Within r2SCAN+D3(BJ), chalcopyrite ZnSiN2 is found to have a calculated E_g of 3.78 eV.
In the lab, unstrained NbAs (I41md) shows a band gap of 0 eV (a metal, no gap). Within r²SCAN, NbAs in #109 (ε_biax = +2.4% in the (100) plane) is found to have a calculated E_g of 0.00 eV.
SrPbMgO2ICl in #8 (in the SrPbCdO2ICl lattice) was studied in HSE, where its calculated E_g equals 3.88 eV.
Experimentally, unstrained NbS2 (P63/mmc) has a band gap of 0 eV (a metal, no gap). Within HISS, 2H-NbS2 (+3% [11-20] uniaxial strain) is found to have a calculated E_g of 0.00 eV.
Mg4HgS2Se3 in R3m was studied in M06-SX, where its calculated E_g equals 1.90 eV.
Within HSE03, PdNi2In in P4/mmm (remark: doubtful: it relaxed to a cell whose proportions differ from the given one's by over 8%) is found to have a calculated E_g of 0.00 eV.
Cs3KRb2Au3I3 in #8 was studied in r²SCAN, where its calculated E_g equals 3.36 eV.
Within mBEEF, Ti2ZnAl in I4/mmm is found to have a calculated E_g of 0.00 eV.
Within mBJ, Ga4C2SSe in I-4 is found to have a calculated E_g of 2.35 eV.
InSiTe3 in #162 was studied in vdW-DF-cx, where its calculated E_g equals 0.22 eV.
LiFeCl6 in P-1 was studied in GGA-PBEsol (remark: doubtful: the gap is so narrow that the bands may be crossed or inverted), where its calculated E_g equals 0.11 eV.
CsAlO2 in #141 was studied in r²SCAN, where its calculated E_g equals 5.34 eV.
CdHfN2 in #122 (in the ZnHfN2 lattice) was studied in LAK, where its calculated E_g equals 2.46 eV.
Te2AsPSe in C2/m was studied in HSE06+D3(BJ), where its calculated E_g equals 0.66 eV.
H5NCl2 in #44 (at p = 2 GPa) was studied in DD-r2SCANH, where its calculated E_g equals 9.25 eV.
Within r²SCAN, Pb6S3Se2Te in #156 is found to have a calculated E_g of 1.16 eV.